{"formula": "ScGeSe3", "sg": "Cmc21", "case": "free-standing 2D crystal, 2-layer-thick film", "xc": "LDA (VWN)", "calculated energy gap [eV]": 0.00}
{"formula": "Au2Al", "sg": "Fm-3m", "case": "(110) surface, 17.0 Å film", "xc": "optPBE-vdW", "calculated energy gap [eV]": 0.00, "experiment": "bulk Au2Al (phase not stated): band gap 0 eV (metallic, no gap)"}
{"formula": "NiCu3", "sg": "P-6m2", "case": "(11-20) surface, 7.5 Å thick", "xc": "HSE", "calculated energy gap [eV]": 0.00, "experiment": "bulk Cu0.75Ni0.25 (alloy, Fm-3m): band gap 0 eV (metallic, no gap)"}
{"formula": "CoGe2", "sg": "I4/mcm", "case": "(101) surface, 9.4 Å thick", "xc": "HSEsol", "calculated energy gap [eV]": 0.00, "experiment": "bulk CoGe2 (phase not stated): band gap 0 eV (metallic, no gap)"}
{"formula": "ordered Hf1.5Zr0.5Ni2Au", "sg": "Amm2", "xc": "r²SCAN", "calculated energy gap [eV]": 0.00}
{"formula": "LaRh2P2", "sg": "I4/mmm", "xc": "optB88-vdW", "calculated energy gap [eV]": 0.00}
{"formula": "K2Pt", "sg": "Fm-3m", "case": "(111) surface, 8.6 Å thick", "xc": "HISS", "calculated energy gap [eV]": 2.16}
{"formula": "Sn4GeSSe9", "sg": "Cm", "case": "sheet, 1 layer", "xc": "HSE06+D3(BJ)", "calculated energy gap [eV]": 1.18}
{"formula": "BaAuZnIn", "sg": "R3m", "case": "(11-20) surface, 11.4 Å thick", "xc": "r²SCAN+SOC", "calculated energy gap [eV]": 0.00}
{"formula": "Ni4Zn", "sg": "I4/m", "case": "(110) surface, 11.8 Å thick", "xc": "HSE", "calculated energy gap [eV]": 0.00}
{"formula": "Pd3In2Sb", "case": "(110)-oriented slab, around 12 Å in thickness, indices relative to the ordered structure's axes, outermost In exchanged for Ga", "xc": "HSE", "calculated energy gap [eV]": 0.00}
{"formula": "K2Pd3Te4", "sg": "Fmmm", "case": "(110) surface, 11.4 Å thick", "xc": "HISS", "calculated energy gap [eV]": 0.00}
{"formula": "CrPdPt3", "sg": "Cm", "xc": "GGA-PBEsol", "calculated energy gap [eV]": 0.00}
{"formula": "InSbTe3", "sg": "Pnma", "case": "free-standing 2D crystal, 2-layer-thick film", "xc": "DFT-LDA", "calculated energy gap [eV]": 0.46}
{"formula": "CdI2-type CoBr2", "case": "free-standing 2D crystal, 1 monolayer", "xc": "LDA+U", "calculated energy gap [eV]": 1.92, "experiment": "CoBr2 (P-3m1): band gap 3.0 eV (film, 1 layer, scanning tunnelling spectroscopy)"}
{"formula": "CaY2Ru", "sg": "P4/mmm", "case": "(110) surface, 12.0 Å thick", "xc": "GGA-PBEsol", "calculated energy gap [eV]": 0.00}
{"formula": "Ag2TeI4", "sg": "I4/m", "case": "(100) surface, 4.0 Å film", "xc": "N12-SX", "calculated energy gap [eV]": 0.00}
{"formula": "Ta2Nb5", "sg": "R-3m", "case": "(10-11) surface, 7.9 Å thick", "xc": "HSE", "calculated energy gap [eV]": 0.00}
{"formula": "Au4Cu", "sg": "I4/mmm", "case": "(001) surface, 9.7 Å thick", "xc": "r²SCAN+D4", "calculated energy gap [eV]": 0.00}
{"formula": "TiNb3Co4Si4", "sg": "Pm", "xc": "GGA-PBEsol", "calculated energy gap [eV]": 0.00}
{"formula": "KICl2", "sg": "C2/c", "case": "(001) surface, 13.0 Å thick", "xc": "r²SCAN", "calculated energy gap [eV]": 2.71}
{"formula": "Co6Zn2CdSi3", "sg": "Cmmm", "xc": "TM", "calculated energy gap [eV]": 0.00}
{"formula": "LiMgBN2", "sg": "I-4m2", "case": "(100) surface, 7.6 Å thick", "xc": "HSEsol", "calculated energy gap [eV]": 3.59}
{"formula": "Pt4PdZn5", "sg": "P4/mmm", "case": "(110) surface, 4.0 Å thick", "xc": "HSE", "calculated energy gap [eV]": 0.00}